How well do first-principles methods describe MnAsO4 (P21/c)?

Volume: calculated: r2SCAN 11.99 Å³/atom; r2SCAN+U 12.04 Å³/atom | lab: 11.89 Å³/atom (293 K, diffraction)